Simulation summary

Formula	Space group	Method	Remark	Debye temperature [K]	measured
Eu	Im-3m	HSE06+D3	-	128	Eu (bcc, Im-3m): Debye temperature = 127 K
antifluorite Mg2Pb	-	HSE06+D3	-	280	Debye temperature = 244 K (300 K)
CoPS3	C2/m	HSEsol	-	291	-
zinc-blende AlAs	F-43m	B3LYP	-	412	Debye temperature = 417 K (sphalerite)
diamond cubic Si	Fd-3m	PBE0	-	661	Debye temperature = 658 K (diamond, below 4 K)
CsCl-type PdIn	-	r²SCANh	-	244	-
Ti3AlC2	P63/mmc	PBE0	-	835	Debye temperature = 758 K (312 MAX phase, from elastic constants)
rhombohedral Bi2Se3	R-3m	r²SCANh	-	150	Debye temperature = 182 K (calorimetric, low-temperature specific heat)
cubic GaP	-	r²SCAN0	-	466	Debye temperature = 450 K (zincblende, 0 K)
rock-salt LiF	-	HSE06+D3	-	788	Debye temperature = 732 K (measured at about half the Debye temperature)
fluorite-type LuH2	-	B3LYP	-	396	Debye temperature = 361 K
trirutile NiTa2O6	-	HSE06+D3	D3 may have made this false	505	-
In4Se3	Pnnm	HSE06+D3	-	204	Debye temperature = 198 K (from elastic constants, ultrasonic pulse-echo)
NdGaO3	Pnma	r²SCAN0	-	530	Debye temperature = 514.2 K (77 K, from elastic constants, ultrasonic elastic constants)
heazlewoodite (Ni3S2)	-	B3LYP	-	422	-
δ-HfN	-	r²SCANh	-	512	Debye temperature = 291 K (NaCl type, 298 K, diffraction, X-ray Debye-Waller factors)